Formation energy: calculated and measured

### thenardite (Na2SO4)
| source | value | notes |
|---|---|---|
| DFT-PBEsol | -1.887 eV/atom | calculated |
| DFT-PBE | -1.796 eV/atom | calculated |
| PBE0 | -1.889 eV/atom | calculated |
| experiment | -1387.1 kJ/mol, or -2.0537 eV/atom | formation enthalpy, orthorhombic, 298 K |
| experiment | -1384.5 kJ/mol, or -2.0499 eV/atom | formation enthalpy, 298 K |
| experiment | -328.3 kcal/mol, or -2.034 eV/atom | formation enthalpy, 298 K |
| experiment | -1387 kJ/mol, or -2.054 eV/atom | formation enthalpy, thenardite |

### tetragonal gamma-LiAlO2
| source | value | notes |
|---|---|---|
| PBE0 | -2.851 eV/atom | calculated |
| DFT-PBE | -2.722 eV/atom | calculated |
| DFT-PBEsol | -2.755 eV/atom | calculated |
| experiment | -1188.7 kJ/mol, or -3.0799 eV/atom | formation enthalpy, γ, 298.15 K, solution calorimetry |
| experiment | -1190 kJ/mol, or -3.08 eV/atom | formation enthalpy, 298 K, Kubaschewski's thermochemical tables |
| experiment | -1188 kJ/mol, or -3.079 eV/atom | formation enthalpy, 298.15 K, isoperibol solution calorimetry |

### alunite (KAl3(SO4)2(OH)6)
| source | value | notes |
|---|---|---|
| DFT (LDA) | -2.188 eV/atom | calculated |
| DFT-HSE06 | -1.922 eV/atom | calculated |
| DFT-r2SCAN | -1.997 eV/atom | calculated |
| experiment | -5169.8 kJ/mol, or -2.0608 eV/atom | formation enthalpy, alunite, 298 K, synthetic, almost stoichiometric |
| experiment | -5170 kJ/mol, or -2.0608 eV/atom | formation enthalpy, alunite, 298 K |

### C40 TaSi2
| source | value | notes |
|---|---|---|
| DFT-r2SCAN | -0.46 eV/atom | calculated |
| SevenNet-0 (machine-learned potential) | -0.483 eV/atom | calculated |
| DFT (LDA) | -0.562 eV/atom | calculated |
| experiment | -28 kcal/mol, or -0.405 eV/atom | formation enthalpy, approximate value |
| experiment | -119.3 kJ/mol, or -0.4122 eV/atom | formation enthalpy, 298 K |
| experiment | -27.9 kcal/mol, or -0.403 eV/atom | formation enthalpy, 298 K |
| experiment | -28.5 kcal/mol, or -0.412 eV/atom | formation enthalpy, hexagonal, 298 K |

### NaOH·H2O (Pbca)
| source | value | notes |
|---|---|---|
| DFT-r2SCAN | -1.259 eV/atom | calculated |
| r²SCAN+rVV10 | -1.298 eV/atom | calculated |
| experiment | -732.7 kJ/mol for NaOH(H2O), or -1.266 eV/atom | formation enthalpy, 298 K |
| experiment | -175.4 kcal/mol for NaOH(H2O), or -1.268 eV/atom | formation enthalpy |
| experiment | -175.56 kcal/mol for NaOH(H2O), or -1.2688 eV/atom | formation enthalpy, 298.15 K |

### α-ThSi2-type LaSi2 (I41/amd)
| source | value | notes |
|---|---|---|
| DFT-PBE | -0.665 eV/atom | calculated |
| DFT-PBEsol | -0.727 eV/atom | calculated |
| DFT (LDA) | -0.717 eV/atom | calculated |
| experiment | -44.4 kcal/mol, or -0.642 eV/atom | formation enthalpy, 298 K |

### UGe2 (Cmmm)
| source | value | notes |
|---|---|---|
| DFT-PBEsol | -0.239 eV/atom | calculated |
| DFT-r2SCAN | -0.403 eV/atom | calculated |
| PET-OMat-S (machine-learned potential) | -0.271 eV/atom | calculated |
| experiment | -20.9 kcal/mol, or -0.302 eV/atom | formation enthalpy, 298 K |

### MgCl2·4H2O (Pbcn)
| source | value | notes |
|---|---|---|
| r²SCAN+rVV10 | -1.354 eV/atom | calculated |
| experiment | -1899 kJ/mol for MgH8(ClO2)2, or -1.312 eV/atom | formation enthalpy, 298.15 K, solution calorimetry |
| experiment | -1898.1 kJ/mol for MgCl2(H2O)4, or -1.3115 eV/atom | formation enthalpy, 298 K |

### Pd5B2 (C2/c)
| source | value | notes |
|---|---|---|
| DFT-PBEsol | -0.304 eV/atom | calculated |
| DFT-r2SCAN | -0.263 eV/atom | calculated |
| experiment | -179.3 kJ/mol, or -0.2655 eV/atom | formation enthalpy, Mn5C2 type |

### P4O6 (P21/m)
| source | value | notes |
|---|---|---|
| HSE06+D3 | -1.567 eV/atom | calculated |
| r²SCAN+rVV10 | -1.626 eV/atom | calculated |
| r²SCAN+D4 | -1.615 eV/atom | calculated |
| experiment | -1640 kJ/mol, or -1.7 eV/atom | formation enthalpy, monoclinic, 298 K |
| experiment | -1640.1 kJ/mol, or -1.6998 eV/atom | formation enthalpy, derived using P4O10 formation enthalpy of -2983.1 kJ/mol |
| experiment | -1641.2 kJ/mol, or -1.701 eV/atom | formation enthalpy, 298 K |
| experiment | -1593 kJ/mol, or -1.651 eV/atom | formation enthalpy, 298 K, phosphorus reference state is red |

### RbSCN (Pbcm)
| source | value | notes |
|---|---|---|
| DFT-r2SCAN | -0.534 eV/atom | calculated |
| r²SCAN+rVV10 | -0.55 eV/atom | calculated |
| experiment | -54 kcal/mol, or -0.585 eV/atom | formation enthalpy, 298 K |
| experiment | -226 kJ/mol, or -0.586 eV/atom | formation enthalpy, 298 K |

### KNH2 (P21/m)
| source | value | notes |
|---|---|---|
| DFT-PBEsol | -0.402 eV/atom | calculated |
| PET-OMAD-S (machine-learned potential) | -0.416 eV/atom | calculated |
| DFT-r2SCAN | -0.421 eV/atom | calculated |
| experiment | -129 kJ/mol, or -0.334 eV/atom | formation enthalpy, 298 K |
| experiment | -28.25 kcal/mol, or -0.3063 eV/atom | formation enthalpy, 298 K |
| experiment | -128.9 kJ/mol, or -0.3339 eV/atom | formation enthalpy, powder, 298.15 K, National Bureau of Standards selected thermochemical value |
| experiment | -130 kJ/mol, or -0.337 eV/atom | formation enthalpy |

### AlI3 (P21/c)
| source | value | notes |
|---|---|---|
| DFT-HSE06 | -0.794 eV/atom | calculated |
| DFT (LDA) | -0.595 eV/atom | calculated |
| PBE0 | -0.803 eV/atom | calculated |
| experiment | -302.9 kJ/mol, or -0.7848 eV/atom | formation enthalpy, polycrystal, 298.15 K, solution calorimetry |
| experiment | -315 kJ/mol, or -0.816 eV/atom | formation enthalpy, 298 K |
| experiment | -313.8 kJ/mol, or -0.8131 eV/atom | formation enthalpy, 298.15 K, evaluated thermochemical table |

### V8O15 (P-1)
| source | value | notes |
|---|---|---|
| DFT-r2SCAN | -2.656 eV/atom | calculated |
| r²SCAN+U | -2.483 eV/atom | calculated |
| experiment | -5490 kJ/mol, or -2.474 eV/atom | formation enthalpy, powder, 298.15 K, combustion calorimetry |
| experiment | -5526.2 kJ/mol, or -2.4902 eV/atom | formation enthalpy, 298 K |

### GdTl3 (Pm-3m)
| source | value | notes |
|---|---|---|
| DFT-r2SCAN | -0.3 eV/atom | calculated |
| PET-OMat-S (machine-learned potential) | -0.294 eV/atom | calculated |
| DFT-PBE | -0.25 eV/atom | calculated |
| experiment | -35.22 kcal/mol, or -0.3818 eV/atom | formation enthalpy, AuCu3 type, 298 K, DTA |

### triclinic Mg2V2O7
| source | value | notes |
|---|---|---|
| DFT-r2SCAN | -2.774 eV/atom | calculated |
| DFT-PBEsol | -2.627 eV/atom | calculated |
| experiment | -2835.9 kJ/mol, or -2.672 eV/atom | formation enthalpy, triclinic, 298 K |
| experiment | -2835 kJ/mol, or -2.671 eV/atom | formation enthalpy, 298 K, Kubaschewski's thermochemical tables |